DFT results

Formula & Space group & System & Theory & Remark & Result & lab value \\
\hline
CePdAs2 & P4/nmm & - & r2SCAN & - & density of states within about 0.2 eV of the Fermi energy 0.887 states/eV per atom; polycrystalline shear modulus in the Voigt-Reuss-Hill approximation 45.92 GPa; isotropic Young's modulus in the Voigt–Reuss–Hill (VRH) scheme 119.9 GPa; elastic constant C$_{11}$ 171.0 GPa; elastic constant C$_{12}$ 77.01 GPa; elastic constant C$_{13}$ 70.02 GPa & - \\
Zn2SbTi3O8 & R-3m & +2% biaxial strain in the (10-10) plane, other dimensions held & r2SCAN & - & density of states within about 0.4 eV of the Fermi energy 0.384 states/eV per atom; E(ε) − E(0) 9.795 meV/atom; mean in-plane normal stress in the tension-positive convention 5.957 GPa & - \\
ordered ZnTe$_{0.25}$S$_{0.25}$Se$_{0.5}$ & Cm & uniaxially strained by -1.2% along [010] & Stillinger-Weber (force field) & - & V/N 23 Å³/atom & - \\
B2 InP & - & - & HSE06 & - & calculated energy band gap 0.0 eV & InP (zincblende, F-43m): band gap = 1.34 eV (300 K, direct) \\
Ti$_2$ZrSeTe$_5$ & P3m1 & - & HSE06+D3(BJ) & doubtful: it includes the strain energy of another functional's geometry & formation energy per atom -0.9 eV per atom & - \\
TaNi$_6$Cd & P4/mmm & -1% equibiaxial strain in (001) & BEEF-vdW & - & density of states within about 0.2 eV of the Fermi energy 0.861 states/eV per atom; E(ε) − E(0) 1.924 meV/atom; mean in-plane normal stress in the tension-positive convention -2.316 GPa & - \\
MnAl$_4$ & I4/m & - & PET-OMat-S (machine-learned potential) & - & V/N 14 Å³/atom & - \\
AgPd$_2$Zn & P4/mmm & initial space group Cmmm & HSE06 & - & density of states within about 0.2 eV of the Fermi energy 0.134 states/eV per atom; polycrystalline shear modulus in the Voigt-Reuss-Hill approximation 38.63 GPa; isotropic Young's modulus in the Voigt–Reuss–Hill (VRH) scheme 105.7 GPa; E − E(Fm$\bar{3}$m) 12.03 meV/atom; VRH Poisson's ratio 0.367; v$_L$ (polycrystal) 4.196 km/s & - \\
MnAl$_6$Si$_2$ & P$\bar{6}$2m & - & WC & - & V/N 15 Å³/atom & - \\
Fe4Ir & I4/m & -1.2% biaxial strain in the (100) plane & PET-OMat-S (machine-learned potential) & - & E(ε) − E(0) 2.846 meV/atom; mean in-plane normal stress in the tension-positive convention -3.129 GPa & - \\
Bi$_2$Ir$_2$O$_7$ & Fd$\bar{3}$m & - & r2SCAN & - & cell parameter a 10.36 Å; density ρ 10.92 g/cm^3; mean nearest-neighbor separation 2.079 Å & a = 10.311 Å (cubic pyrochlore, single crystal, 90 K, single-crystal X-ray diffraction) \\
TiTeSe2 & Pm & +2.4% uniaxial strain along [100] & rev-vdW-DF2 & doubtful: the average over energy may be far from the value at the Fermi level itself, and can even change the other way & density of states within about 0.2 eV of the Fermi energy 0.226 states/eV per atom & - \\